Simulation summary

Formula, Symmetry, Case, measured, Method, Remark, Result
Mg2CdHg3S6, "Cm, #8", -, -, SCAN, doubtful: it includes the strain energy of another functional's geometry, mixing energy relative to CdHgS2 and MgHgS2 in the R3m structure -0.241 meV atom⁻¹
zinc-blende ZnSe, F-43m, "(110) surface, 6.0 Å film", "electron affinity = 4.12 eV ((110) face, photoemission ionisation energy minus band gap)", DFT (PBE), -, electron affinity (EA) 3.6 eV
Ni3Al4, "C2/m, #12", "(001) surface, slab thickness = 13.6 Å", -, BLYP, doubtful: it includes the strain energy of another functional's geometry, surface formation energy 1.0 J/m²
AlNbN2, R-3m, -, -, DFT (PBEsol), doubtful, average electron speed at the Fermi level 4.762 10⁵ m/s
4H-silicon carbide, "P6_3mc, #186", "(10-10) surface, 8.0 Å slab, dangling bonds saturated with H", -, PBEsol+D3(BJ), -, ionisation energy 4.9 eV
ordered Ge0.375Si0.625, "Pm, #6", "neutral Si vacancy (VSi) (site 4 of 5), 32-atom supercell, Ge-rich conditions", -, DFT (PBEsol), doubtful: it includes the strain energy of another functional's geometry, ΔE_f 3.4 eV
MoSiC2, "P6_3mc, #186", -, -, DFT (LDA), -, E_form 0.3 eV/atom
In2GaSb3, "P3m1, #156", -, -, DFT (PBEsol), doubtful, "near-Fermi-level density of states (DOS, window half-width ≈ 0.4 eV) 0.054 states/eV per atom"
NiSiAs, "F-43m, #216", "(110) surface, slab thickness = 7.9 Å", -, PET-OMat-S (machine-learned potential), -, surface formation energy 0.7 J/m²
Na4HgP2, "R-3m, #166", "Sn incorporated on the P sublattice (SnP), on 1 of 8 sublattice sites", -, LAK, doubtful: it includes the strain energy of another functional's geometry, energy of substitution 1.9 eV
NaO3I, "P2_13, #198", -, "NaO3I (rhombic, Pnma): formation enthalpy = -480 kJ/mol (298 K)", PBE+D4, -, E_form -0.8 eV/atom
YSc4N5, "I4/m, #87", -, -, SevenNet-0 (machine-learned potential), -, E_form -1.9 eV/atom
SnGeS2, -, sheet, -, rev-vdW-DF2, -, electron affinity (EA) 4.0 eV
lanthanum nickel carbide (LaNiC2), "Amm2, #38", "(010) surface, slab thickness = 9.1 Å", -, DFT (PBE), -, surface formation energy 1.5 J/m²
Ru3IrO8, "P2/m, #10", -, -, AM05, doubtful: it includes the strain energy of another functional's geometry, E_form -1.0 eV/atom
ordered Si0.5Ge0.25Sn0.25, "P3m1, #156", "(11-20) surface, 6.2 Å slab, dangling bonds saturated with H", -, DFT (PBEsol), -, electron affinity (EA) 3.3 eV
Si2GeC, "P-4m2, #115", -, -, PW91, doubtful: it includes the strain energy of another functional's geometry, mixing energy relative to SiC and SiGe in the F-43m structure 428.0 meV atom⁻¹
AlBAs2, C2/m, -, -, PET-MAD-S 1.6 (machine-learned potential), -, E_form -0.1 eV/atom
Li4NI, R-3m, -, -, DFT (PBE), -, isotropic shear modulus μ (Hill approximation) 20.52 GPa; Young's modulus (Voigt–Reuss–Hill average) 51.26 GPa; elastic tensor component C11 63.52 GPa; elastic tensor component C12 29.39 GPa
SnGeS4, I41/a, "Sb substituting for Ge, 1 in 10", -, PBE0, doubtful, total spin moment m_s of the cell 1 Bohr magnetons
magnesium germanium nitride (MgGeN2), "P3m1, #156", "(11-20) surface, slab thickness = 6.4 Å", "MgGeN2 (Pna21): band gap = 4.28 eV (film, optical transmittance)", PBE+D3, -, calculated electronic band gap 1.1 eV
PbSnO2, "P4mm, #99", "two-dimensional structure, 3L", -, rev-vdW-DF2, doubtful, electron affinity (EA) 5.6 eV
Ta2O5, Cmmm, "(010) surface, 19.4 Å film", -, SevenNet-l3i5 (machine-learned potential), -, surface formation energy 0.7 J/m²
hcp silver, -, -, volume = 17.81 Å³/atom (diffraction), EAM (force field), -, volume per atom 17 Å^3/atom
Cd4S3Se, P3m1, "As substituting for S (site 3 of 3), 1 in 12", -, DFT (PBEsol), -, energy of substitution 2.2 eV
Ga2O3, -, "(100) film, about 12 Å thick", -, HSE06@PBE, -, ionisation energy 8.4 eV
NaSrP, "P-62m, #189", "(10-10) surface, slab thickness = 20.0 Å", -, PBE0@PBE, -, electron affinity (EA) 1.6 eV
CuAu-I ordered In0.5Ga0.5As, -, "Zn incorporated on the Ga sublattice (ZnGa), on 1 of 8 sublattice sites", -, DFT (PBEsol), -, lattice parameter a 4.145 Å; lattice parameter c 5.901 Å; mean dopant-site bond length (CN = 4) 2.452 Å; relative variation of the volume per atom -0.535 %
InSb2Ga6Al3P12, "C2, #5", -, -, DFT (PBEsol), -, volume per atom 22 Å^3/atom
potassium hexafluorosilicate (K2SiF6), -, "(110)-cut slab, around 12 angstroms thick, outermost fluorine swapped out for hydrogen", -, DFT (PBE), -, electron affinity (EA) 1.1 eV
B31 nickel monosilicide, -, "(100) surface, slab thickness = 10.4 Å", -, DFT (PBE), -, "near-Fermi-level density of states (DOS, window half-width ≈ 0.2 eV) 0.401 states/eV per atom"
In2GaP3, "I-4m2, #119", "(100) surface, slab thickness = 4.0 Å", -, DFT (PBEsol), -, nearest-neighbor distance averaged over all atoms 2.397 Å; distance between the top and bottom atomic planes of the slab 2.656 Å; minimum nearest-neighbour distance 2.288 Å